First-principles data

Compound  Space group  Method  Volume [Å³/atom]  experiment
CaLiAs  I4/mmm, #139  OFR2  21  -
mercury indium selenide (HgIn$_2$Se$_4$)  P$\bar{4}$2m, #111  AM05  29  HgIn2Se4 (I-4): volume 28.00 Å³/atom (diffraction)
BiSbTe2Br2  Pm  rVV10  35  -
BaSnTe2  R-3m  PET-OMat-S (machine-learned potential)  39  -